Task: estimate the r2SCAN meta-GGA result for GaNi3Ti2 (P-3m1, trigonal).
Answer: bulk modulus 175 GPa

Q: What does r2SCAN+rVV10 give for sodium azide (I4/mcm, tetragonal)?
A: The bulk modulus is 39 GPa.
In the lab, NaN3 (C2/m) shows a bulk modulus of 17.56 GPa (equation of state).

Task: estimate the r2SCAN meta-GGA result for CoNiTe2 (P-3m1, trigonal).
Answer: bulk modulus 68 GPa

Task: estimate the r2SCAN meta-GGA result for In5Ni8Ti3 (Pm-3m, cubic).
Answer: bulk modulus 154 GPa

Q: What does r2SCAN meta-GGA give for L10 IrV (P4/mmm, tetragonal)?
A: The bulk modulus is 275 GPa.

Q: What does r2SCAN+rVV10 give for SnTlSbO6 (P-421m, tetragonal)?
A: The bulk modulus is 189 GPa.

Task: estimate the r2SCAN meta-GGA result for NbRu3B (Pm-3m).
Answer: bulk modulus 284 GPa

Task: estimate the r2SCAN meta-GGA result for CdPt2Ni2 (I4/mmm, tetragonal).
Answer: bulk modulus 193 GPa

Q: What does GGA-PBE give for InPdTb (P-62m, hexagonal)?
A: The bulk modulus is 86 GPa.

Task: estimate the GGA-PBE result for L10 IrTa.
Answer: bulk modulus 277 GPa

Q: What does r2SCAN meta-GGA give for IrV2B2 (Cmmm, orthorhombic)?
A: The bulk modulus is 298 GPa.

Task: estimate the r2SCAN meta-GGA result for BiIn2Au2 (P63/mmc, hexagonal).
Answer: bulk modulus 76 GPa

Q: What does r2SCAN+rVV10 give for NaBiCu2O4 (P4/mmm)?
A: The bulk modulus is 114 GPa.

Task: estimate the r2SCAN+U result for Cr2Al3Co3O12 (R3, rhombohedral).
Answer: bulk modulus 241 GPa

Task: estimate the r2SCAN meta-GGA result for Pd3Al (Pm-3m).
Answer: bulk modulus 182 GPa

Task: estimate the r2SCAN meta-GGA result for Ru3ZrB (Pm-3m, cubic).
Answer: bulk modulus 252 GPa

Task: estimate the r2SCAN+rVV10 result for HgTl2SiTe4 (I-42m, tetragonal).
Answer: bulk modulus 28 GPa

Q: What does GGA-PBE give for Ba2Cr2V3O9 (P4/mmm)?
A: The bulk modulus is 158 GPa.

Task: estimate the r2SCAN meta-GGA result for Li2TiSe3 (C2/m).
Answer: bulk modulus 44 GPa

Q: What does r2SCAN meta-GGA give for Sn4Co3Ta4 (P-43m, cubic)?
A: The bulk modulus is 158 GPa.

Q: What does r2SCAN meta-GGA give for Hf4Ta5C5N4 (I4/mmm)?
A: The bulk modulus is 305 GPa.

Q: What does GGA-PBE give for Ga3Mg (Pm-3m, cubic)?
A: The bulk modulus is 50 GPa.

Task: estimate the r2SCAN meta-GGA result for Sn2NiMgLi4 (Pmm2, orthorhombic).
Answer: bulk modulus 47 GPa

Q: What does r2SCAN meta-GGA give for OsTeSe (Pca21)?
A: The bulk modulus is 151 GPa.